MgZrTe₂ [No. 194] was studied in vdW-DF2, where its volume equals 28.3 Å³/atom.
Within vdW-DF-cx, CrB [P63/mmc] is found to have a volume of 9.0 Å³/atom. When CrB (Cmcm) is measured, the volume is 8.55 Å³/atom (diffraction).
Ag₂FeSnS₄ [No. 42] ((001) in-plane biaxial strain of +2%) was studied in SevenNet-0 (machine-learned potential), where its volume equals 23.5 Å³/atom. When unstrained Ag2FeSnS4 (I-42m) is measured, the volume is 22.57 Å³/atom (diffraction).
ZrVCu₂Ga₄ [No. 99] (-1.5% [100] uniaxial strain) was studied in PET-OMat-S (machine-learned potential), where its volume equals 15.5 Å³/atom.
Within rSCAN, zinc-blende SiGe (-1% [001] uniaxial strain) is found to have a volume of 21.3 Å³/atom.
Within r2SCAN+D3(BJ), AlSF [No. 38] is found to have a volume of 18.4 Å³/atom.
Within r2SCAN, Ga₃Al₅N₈ [No. 6] (50% unlike-species pairs, Pm ordering) is found to have a volume of 10.8 Å³/atom.
Within r2SCAN, Ru₂IrO₆ [No. 164] is found to have a volume of 9.4 Å³/atom.
Ag₆Pd₂Sn₃Sb [No. 25] was studied in PBEsol, where its volume equals 21.2 Å³/atom.
Cs₃RbSe₂ [No. 122] was studied in PBEsol, where its volume equals 46.3 Å³/atom.
Within r2SCAN, Mn2CuCoSe4 [P-42m] (remark: doubtful: it relaxed to a cell whose proportions differ from the given one's by over 8%) is found to have a volume of 24.1 Å³/atom.
Cd₄Se₃Te [No. 8] ((100) in-plane biaxial strain of -1.2%) was studied in MACE-MPA-0 (machine-learned potential), where its volume equals 31.4 Å³/atom.
Pt₂Li₃ [No. 139] was studied in MACE-MPA-0 (machine-learned potential) (remark: doubtful: it relaxed to a cell whose proportions differ from the given one's by over 8%), where its volume equals 14.4 Å³/atom.
Pt₉AuSn₂ [No. 123] ((001) in-plane biaxial strain of +2%) was studied in HSEsol, where its volume equals 15.7 Å³/atom.
Within HSE06, calcite-type aluminum orthoborate [No. 167] is found to have a volume of 7.9 Å³/atom. Experimentally, it has a volume of 7.91 Å³/atom (diffraction).
Within r2SCAN, Pd₃NiAu₂ [No. 123] is found to have a volume of 15.2 Å³/atom.
Ni₃Pt₄Cu [No. 123] (external pressure of 5 GPa) was studied in CHGNet 0.3.0 (machine-learned potential), where its volume equals 13.2 Å³/atom.
Hg₃ZnSTe₃ [No. 160] was studied in MACE-MPA-0 (machine-learned potential), where its volume equals 32.8 Å³/atom.
Within PET-OMat-S (machine-learned potential), In2GaB2N5 [R3m] is found to have a volume of 11.0 Å³/atom.
Within rVV10, NbTiMoSe₆ [No. 156] is found to have a volume of 22.1 Å³/atom.
HfTiPt₂Cu₂In₂ [No. 82] was studied in BEEF-vdW, where its volume equals 17.8 Å³/atom.
C₂₂H₁₈N₄O₆S₂ [No. 14] (+1% [100] uniaxial strain) was studied in HSE06+D3, where its volume equals 10.0 Å³/atom. As measured, unstrained C22H18N4O6S2 (P21/c) has a volume of 9.99 Å³/atom (123 K, diffraction).
Sr₂Zn₂GeSn [No. 187] was studied in HSE12s, where its volume equals 26.9 Å³/atom.
Within vdW-DF-cx, Ba₃Sc₂HfO₉ [No. 164] ((0001) in-plane biaxial strain of +0.5%) is found to have a volume of 14.5 Å³/atom.